According to HSE, tetragonal BiOBr (P4/nmm) has an enthalpy of formation of -1.1 eV/atom. In experiments on BiOBr (P4/nmm), the formation enthalpy is -297 kJ/mol.
At the GGA-PBE level, Ti2GeC MAX phase (P63/mmc) shows a speed of sound for longitudinal waves of 7.30 km s⁻¹, a transverse elastic wave velocity of 4.37 km s⁻¹ and a Debye temperature TD of 605 K. When it is measured, the Debye temperature is 625 K (211 MAX phase, calorimetric).
According to GGA-PBE, Ba3V4O13 (C2/c) (remark: it relaxed far from the starting structure) has a cell length a of 15.933 Å, a lattice constant b of 9.027 Å, a c-axis lattice parameter of 10.387 Å and a beta of 109.80 deg. As measured, it has a = 16.107, b = 8.949, c = 10.171 Å (powder XRD, on the paper's own axes).
According to HSE06+D3, delta-YH2 has a mean atomic volume of 11 Å³ per atom. In the lab, it shows a volume of 12.02 Å³/atom (diffraction).